{"compound": "InS", "space_group": "#61", "observed": "InS (orthorhombic, Pnnm): band gap 2.11 eV (single crystal, 10 K, optical absorption)", "method": "HSE06", "calculated band gap [eV]": 2.6}
{"compound": "full-Heusler Fe₂MnSi (331)", "method": "r2SCAN", "workfunction [eV]": 4.2}
{"compound": "Ag₃Pb₂Ge₃P₆", "space_group": "#217", "method": "r2SCAN", "cell volume per atom [Å^3/atom]": 22}
{"compound": "AlCr2VO6", "space_group": "R3", "method": "r2SCAN", "maximum local magnetic moment [μ_B]": 2.39, "magnetisation μ0M [T]": 0.25, "energetic preference for ferromagnetism over the lowest-lying alternative ordering [meV per magnetic atom]": -65.2}